{"compound": "orthorhombic ZnAlNO", "space_group": "Pmc21", "system": "Cl_O, 1 in 8", "method": "HSE06", "computed widest gap in the density of states around E_F [eV]": 3.057, "computed energy separation between the highest filled and lowest empty states [eV]": 0.000}
{"compound": "tetragonal Mg2SnSiN4", "space_group": "I-42m", "system": "P_N, 5% P", "method": "DSH", "computed widest gap in the density of states around E_F [eV]": 2.641, "computed energy separation between the highest filled and lowest empty states [eV]": 2.641}
{"compound": "tetragonal CsSrF3", "space_group": "P4/mbm", "system": "Cs_i×, 30-atom cell", "method": "r2SCAN0", "computed widest gap in the density of states around E_F [eV]": 7.926, "computed energy separation between the highest filled and lowest empty states [eV]": 0.000}
{"compound": "rhombohedral Ca3Co2O6", "space_group": "R-3c", "method": "AK13", "computed widest gap in the density of states around E_F [eV]": 1.654, "computed energy separation between the highest filled and lowest empty states [eV]": 0.073, "lab value": "Ca3Co2O6 (R-3c): band gap 1.35 eV (film, UV-visible absorption)"}
{"compound": "triclinic Pb7SnS6Se2", "space_group": "P-1", "method": "HSE06", "computed widest gap in the density of states around E_F [eV]": 0.664, "computed energy separation between the highest filled and lowest empty states [eV]": 0.664}
{"compound": "Engel's salt (KMgH9C2O10)", "system": "V_H× (site 1 of 5), 46-atom cell", "method": "r2SCAN", "computed widest gap in the density of states around E_F [eV]": 4.655, "computed energy separation between the highest filled and lowest empty states [eV]": 0.937}
{"compound": "monoclinic La4N2Se3", "space_group": "C2/c", "system": "Cl_Se (14-fold site), 1 in 12", "method": "N12", "computed widest gap in the density of states around E_F [eV]": 1.705, "computed energy separation between the highest filled and lowest empty states [eV]": 0.000}
{"compound": "Te2As2S", "system": "sheet", "method": "PBEsol", "remark": "doubtful: the k-points may have missed a band edge, or a crossing of bands", "computed widest gap in the density of states around E_F [eV]": 0.244, "computed energy separation between the highest filled and lowest empty states [eV]": 0.244}
{"compound": "tetragonal Cs2Ca2PAs", "space_group": "P4mm", "method": "TPSS", "computed widest gap in the density of states around E_F [eV]": 1.827, "computed energy separation between the highest filled and lowest empty states [eV]": 1.827}
{"compound": "orthorhombic LaZrNO2", "space_group": "Pnma", "system": "O_i×, 40-atom cell", "method": "DD-PBE0", "computed widest gap in the density of states around E_F [eV]": 2.978, "computed energy separation between the highest filled and lowest empty states [eV]": 2.978, "lab value": "undoped LaZrNO2 (Pnma): band gap 2.8 eV"}
{"compound": "triclinic MgPb3Sn2Te6", "space_group": "P-1", "system": "S_Te (next to 3 Pb and 3 Sn), 1 in 18", "method": "DD-RSH-CAM", "computed widest gap in the density of states around E_F [eV]": 0.910, "computed energy separation between the highest filled and lowest empty states [eV]": 0.910}
{"compound": "tetragonal Cs2Sr2AsSb", "space_group": "P4mm", "method": "DD-RSH-CAM", "computed widest gap in the density of states around E_F [eV]": 2.189, "computed energy separation between the highest filled and lowest empty states [eV]": 2.189}
{"compound": "tetragonal Ba4PBiO", "space_group": "I4mm", "system": "Bi_P×, 35-atom cell", "method": "HSE06", "computed widest gap in the density of states around E_F [eV]": 1.168, "computed energy separation between the highest filled and lowest empty states [eV]": 1.168}
{"compound": "tetragonal BaH5O3Br", "space_group": "P4/nmm", "method": "HSE06+D3(BJ)", "computed widest gap in the density of states around E_F [eV]": 6.323, "computed energy separation between the highest filled and lowest empty states [eV]": 6.323}
{"compound": "orthorhombic Na3PuO4", "space_group": "Fmmm", "method": "HISS", "computed widest gap in the density of states around E_F [eV]": 3.748, "computed energy separation between the highest filled and lowest empty states [eV]": 3.748, "largest local spin magnetic moment μ_spin [μ_B]": 2.620}
{"compound": "Cs2GeSe4", "space_group": "P-1", "method": "optB86b-vdW", "computed widest gap in the density of states around E_F [eV]": 1.681, "computed energy separation between the highest filled and lowest empty states [eV]": 1.681}